Simulation summary

orthorhombic Ag2FeLa5 (010) surface (space group Pbam), 12.2 Å thick
functional: HISS+SOC
theoretical energy gap: 0.0 eV

AgNbZr2, slab model of the (110) surface, approximately 7 Å thick, with Li on the outermost Ag sites
functional: DFT-PBEsol
theoretical energy gap: 0.0 eV

orthorhombic GaIn5Y6 (100) surface (space group Cmmm), 7.8 Å thick
functional: hybrid DFT (HSE06)
theoretical energy gap: 0.0 eV

hexagonal SnZr4PN2 (11-20) surface (space group P-6m2), 6.7 Å thick
functional: hybrid DFT (HSE06)
theoretical energy gap: 0.0 eV

Hf4ZrTi3O4 (space group Cm)
functional: vdW-DF-cx
theoretical energy gap: 0.0 eV

tetragonal NbScGe (001) surface (space group I4/mmm), 7.4 Å thick
functional: hybrid DFT (HSE06)
theoretical energy gap: 0.0 eV

SnZn2Sc2, slab model of the (100) surface, thickness ≈ 10 Å, indices referred to the ordered cell, Lu substituted for the outermost Sc
functional: hybrid DFT (HSE06)
theoretical energy gap: 0.0 eV

PtZn3 (space group Pmmn)
functional: optB86b-vdW
theoretical energy gap: 0.0 eV

Ti3VCN3 (space group R3m), (11-20) surface, 4.4 Å film
functional: HSEsol
theoretical energy gap: 0.0 eV

CdMgHg2S3Se (space group Pm)
functional: hybrid DFT (HSE06)
theoretical energy gap: 1.2 eV

tetragonal CdTl2GeSe4 (001) surface (space group I-42m), 13.4 Å thick
functional: hybrid DFT (HSE06)
theoretical energy gap: 0.3 eV
measured: bulk CdTl2GeSe4 (tetragonal, I-42m): band gap = 1.71 eV

Sn4GeTe5 (space group R-3m), (11-20) surface, 8.8 Å film
functional: HISS
theoretical energy gap: 0.8 eV

monoclinic Zn2Ag3CuGe2Se8 (space group C2)
functional: PBE0
theoretical energy gap: 1.4 eV

orthorhombic Sn2Ti (010) surface (space group Fddd), 9.7 Å thick
functional: DFT (r2SCAN)
theoretical energy gap: 0.0 eV

ZrLu2O5, slab model of the (001) surface, thickness ≈ 11 Å, indices referred to the ordered cell, Sc substituted for the outermost Lu
functional: DFT-PBEsol
theoretical energy gap: 3.5 eV

SiGe7 (space group Amm2)
functional: PBE0
remark: doubtful: the run may have ended in a false, metastable or unconverged electronic or spin state
theoretical energy gap: 0.0 eV

monoclinic GaNaAs (001) surface (space group C2/m), 21.3 Å thick
functional: DFT-PBEsol
theoretical energy gap: 0.3 eV

orthorhombic Cu2AgCd3Mg2 (space group C222)
functional: vdW-DF
theoretical energy gap: 0.0 eV

monoclinic In4Ir6ScZr3 (space group Pm)
functional: hybrid DFT (HSE06)
theoretical energy gap: 0.0 eV

tetragonal NiPt2CoFe4 (110) surface (space group P4mm), 9.4 Å thick
functional: DFT-PBEsol
theoretical energy gap: 0.0 eV

tetragonal CuHfGe2 (100) surface (space group P4/nmm), 3.8 Å thick
functional: HISS+SOC
theoretical energy gap: 0.0 eV
measured: bulk CuHfGe2 (P4/nmm): band gap = 0 eV (a metal, no gap)

MgC2 (space group P42/mnm), (100) surface, 15.7 Å film
functional: HISS
theoretical energy gap: 3.8 eV

Y3Sb2Te (space group P-3m1)
functional: OFR2
theoretical energy gap: 0.0 eV

Cu2MgSe2, slab model of the (11-20) surface, thickness: approx. 8 Å, indexing: ordered cell
functional: DFT-PBEsol
theoretical energy gap: 0.7 eV